DFT results

PBE+D3(BJ) gives AlAs (external pressure of 6 GPa) an orientationally averaged electronic relative permittivity εr,∞ of 9.068. In the lab, AlAs (F-43m) at ambient pressure shows an electronic permittivity of 8.16.